Simulation summary

Within r²SCAN+U, Cs$_2$VF$_6$ (space group #71) is found to have a cesium 5p occupation number per atom of 6.0, a mean energy of the filled cesium 5p states measured from the valence band edge of -6.70 eV, a vanadium 3d occupation number per atom of 2.7, a mean energy of the filled vanadium 3d states measured from the valence band edge of -4.13 eV, a fluorine 2p occupation number per atom of 5.6 and a mean energy of the filled fluorine 2p states measured from the valence band edge of -3.96 eV. Ca$_2$NbPt$_3$Si$_4$ (space group #115) was studied in r2SCAN, where its V$_{zz}$ at the Ca nucleus equals 0.85 ×10²¹ V/m², its quadrupole asymmetry parameter for calcium equals 0.64, its absolute value of eQV_zz/h at the calcium nucleus equals 0.839 MHz, its highest NQR transition frequency for Ca equals 0.172 MHz, its V$_{zz}$ at the Nb nucleus equals 2.36 ×10²¹ V/m² and its quadrupole asymmetry parameter for niobium equals 0.00. Within r2SCAN, ZrNiRhZn (space group F-43m) is found to have a ⟨V$_{Bader}$⟩(Zr) of 12.6 Å³, a ⟨V$_{Bader}$⟩(Ni) of 14.4 Å³, a ⟨V$_{Bader}$⟩(Rh) of 19.2 Å³ and a ⟨V$_{Bader}$⟩(Zn) of 12.8 Å³. Within r2SCAN, K2Zn(H2P2O7)2·2H2O (space group P-1) is found to have an absolute value of eQV_zz/h at the zinc nucleus of 1.92 MHz and a highest NQR transition frequency for Zn of 0.532 MHz. Within r2SCAN, K$_3$InW$_2$O$_9$ (space group #164) is found to have an electron effective mass m$_n$* (density of states) of 1.0 mₑ, a conduction band effective density of states N$_c$ at room temperature of 2.6e+19 per cm³, an energy difference between the first and second conduction bands of 0.19 eV, a hole effective mass of 2.3 mₑ, a hole DOS mass m$_{dh}$ of 7.2 mₑ and a valence band effective density of states N$_v$ at room temperature of 4.9e+20 per cm³. In experiments on CuSbSe2 (Pnma), the formation enthalpy is -98.49 kJ/mol (powder, 298 K, EMF). CuSbSe$_2$ (space group #8) was studied in r²SCAN+rVV10, where its formation energy equals -0.13 eV/atom. Mg$_3$Ni$_4$Al (space group #123) was studied in r2SCAN, where its ε′(633 nm) equals -5.4 and its imaginary permittivity ε″ at 633 nm equals 11. La2Pt3As (space group Fmmm) was studied in r2SCAN, where its V$_{zz}$ at the As nucleus equals -10.8 ×10²¹ V/m², its quadrupole asymmetry parameter for arsenic equals 0.02, its absolute value of eQV_zz/h at the arsenic nucleus equals 81.5 MHz and its highest NQR transition frequency for As equals 40.8 MHz. Within r2SCAN, Rb$_2$BaNp$_2$O$_7$ (space group #139) is found to have a V/N of 18.0 Å^3/atom. Within r2SCAN, V3Pd12Al (space group P4/mmm) is found to have a Fermi-level density of states of 0.70 per eV per atom. As measured, MnF2 (body-centred tetragonal, P42/mnm) has a Curie-Weiss temperature of -82 K. As measured, MnF2 (rutile, P42/mnm) has a Néel temperature of 67.29 K (longitudinal magnetic susceptibility). cotunnite-type MnF2 (space group Pnma) was studied in r²SCAN+U, where its antiferromagnetic transition temperature equals 16 K, its T$_{ord}$ (mean field) equals 25 K, its Curie–Weiss temperature equals -63 K, its bandwidth of spin-wave excitations equals 4.3 meV, its largest spin-wave velocity equals 0.98 km s⁻¹ and its min. magnon speed equals 0.76 km s⁻¹. The 193Ir Mössbauer resonance in YIrIn$_5$ (space group #123) was studied in r2SCAN, where its chemical isomer shift of Ir relative to iridium metal equals -0.81 mm/s.